crystal  symmetry  system  method  result  experiment
rhombohedral Pb2Sn2HgS5  R3m, No. 160  -  GGA-PBEsol  volume 23.8 Å³ per atom  -
tetragonal Hf3Pd5  P4/mmm, No. 123  -  r²SCAN  formation energy -0.82 eV per atom  -
monoclinic MoCo2PtSi5  Cm, No. 8  -  MACE-MPA-0 (machine-learned potential)  lowest optical phonon at the zone centre (negative if imaginary) 80.67 cm⁻¹  -
tetragonal SnZrO3  P4mm, No. 99  +0.5% uniaxial strain along [110]  rSCAN  volume 14.4 Å³ per atom  -
tetragonal Ru3CoNiSi5  P4mm, No. 99  at 8 GPa  GGA-PBEsol  lattice constant a 2.867 Å; lattice constant c 13.80 Å; density 8.217 g/cm³; mean distance to the nearest neighbour 2.433 Å; mean distance from the Si site to its first shell of neighbours 2.591 Å  -
rhombohedral Cs2SnGeI6  R3m, No. 160  -2% uniaxial strain along [11-20]  GGA-PBEsol  calculated smallest direct gap 0.172 eV  Cs2SnGeI6 (alloy, R3m): band gap = 1.5 eV (film, optical absorption)
trigonal Ta2TiSiC4  P3m1, No. 156  -  AM05  density of states within about 0.2 eV of the Fermi level 0.451 states/eV per atom  -
orthorhombic dichromium boride  -  +2.4% biaxial strain in the (001) plane  r²SCAN  longest distance from B to its first shell of neighbours 2.232 Å; strain normal to the (001) plane -1.259 %  -